* TaMoRh3Co3 (P-6m2, no. 187), neutral antisite Mo on the Co sublattice (Mo_Co), 24-atom cell, from the pure elements: DFT (LDA) (remark: doubtful: it includes the strain energy of another functional's geometry) formation energy E_f 0.32 eV
* WCoNi2 (I4/mmm, no. 139), (100)-oriented surface, 3.5 Å film: PBEsol+DMFT maximum PM-phase persistent d-shell moment 0.422 μB, highest instantaneous on-site magnetic moment of the d electrons 1.529 μB, effective mass enhancement 1.525
* Sc2Cu2Sn (P4/mbm, no. 127), (101)-oriented surface, 4.7 Å film: DFT-PBEsol electron work function 3.26 eV
* CuGeO3 (P21/c, no. 14), (010)-oriented surface, 10.1 Å film: r²SCAN+D3(BJ) largest local magnetic moment (spin contribution) 0.689 μB
* Ti4AlSiN2 (P-6m2), (11-20) surface, 7.4 Å film: hybrid DFT (HSE06) calculated bandgap energy 0.00 eV
* Zr2TiGeO8 (I-4, no. 82), neutral Zr self-interstitial (Zr_i), 24-atom cell: DFT (r2SCAN) (remark: doubtful: two programs disagree under PBEsol) largest local magnetic moment (spin contribution) 0.734 μB
* Zr2RhNi6 (C2/m, no. 12), (001)-oriented surface, 12.0 Å film: BEEF-vdW (remark: doubtful: it includes the strain energy of another functional's geometry) surface energy σ 2.18 J/m²
* Au4AgSn (C2/m, no. 12), (100)-oriented surface, 9.6 Å film: HISS (remark: doubtful) D(E) averaged from about 0.2 eV below to about 0.2 eV above E_F 0.230 states/eV per atom
* HgPb2Br4 (C2/m, no. 12), neutral antisite Br on the Hg sublattice (Br_Hg), 35-atom cell: DFT (r2SCAN) mean radial shift ⟨Δr⟩ of the defect's first neighbours (negative if inward) -0.095 Å, displacement d_max of the most displaced host atom 0.498 Å
* Sn3PtS8 (R-3m, no. 166): r²SCAN+D3(BJ) V/N 22.3 Å^3/atom
* Zr4AuAg (P4/mmm, no. 123): hybrid DFT (HSE06) calculated bandgap energy 0.00 eV
* CdPbO3 (R-3), N substituting for O, 1 in 18: r²SCAN+rVV10 total spin moment per cell 1.04 μB, largest local magnetic moment (spin contribution) 0.805 μB
* TaRu (Cmmm, no. 65), (100)-oriented surface, 12.2 Å film: HSEsol electron work function 3.91 eV
* D022 TaAl3 (I4/mmm), Be substituting for Al (site 1 of 2), 3.7% Be: DFT (r2SCAN) D(E) averaged from about 0.4 eV below to about 0.4 eV above E_F 0.187 states/eV per atom
* ZrV4Ru5 (P4/mmm, no. 123), (110)-oriented surface, 6.3 Å film: DFT (r2SCAN) mean nearest-neighbour (NN) spacing 2.520 Å, slab thickness between the outermost nuclei 4.774 Å, minimum nearest-neighbour distance 2.443 Å
* Hf5GaSb3 (P63/mcm, no. 193), Sn dopant on a Sb site (Sn_Sb), 1 in 12: SCAN D(E) averaged from about 0.4 eV below to about 0.4 eV above E_F 0.385 states/eV per atom
* HfTiCu3 (P4/nmm, no. 129), (100)-oriented surface, 7.9 Å film: DFT (LDA) electron work function 3.64 eV
* Cs3H2F (I4/mmm, no. 139), O dopant on a F site (O_F), 1 in 5: hybrid DFT (HSE06) calculated max. energy gap near E_F 2.078 eV, calculated occupied-unoccupied gap 1.553 eV, total spin moment per cell 1 μB, largest local magnetic moment (spin contribution) 0.735 μB
* Bi2Sb4SeTe8 (C2/m, no. 12): rVV10 V/N 34.2 Å^3/atom
* Ca4AuAg2 (R-3m), neutral Ag vacancy, 28-atom cell: DFT (r2SCAN) mean radial shift ⟨Δr⟩ of the defect's first neighbours (negative if inward) 0.012 Å, displacement d_max of the most displaced host atom 0.105 Å
* Pb7S2Se2Te3 (C2/m, no. 12), neutral Te-site vacancy (V_Te) (site 2 of 2), 42-atom cell: HISS (remark: doubtful) calculated max. energy gap near E_F 0.547 eV
* Li2O (P42/mnm, no. 136), (001)-oriented surface, 18.4 Å film: SCAN calculated bandgap energy 3.69 eV; vs experiment: bulk Li2O (Fm-3m): optical gap = 6.6 eV (optical absorption)
* Ba4IrO6 (R-3c, no. 167), Rb dopant on a Ba site (Rb_Ba) (8-fold site), 1 in 16: r²SCAN+rVV10 (remark: doubtful: it includes the strain energy of another functional's geometry) substitution energy E_sub 2.71 eV
* Ta3WC3 (R3m, no. 160), neutral Ta-site vacancy (V_Ta) (site 2 of 3), 28-atom cell, from the pure elements: OFR2 (remark: doubtful: it includes the strain energy of another functional's geometry) formation energy E_f 3.86 eV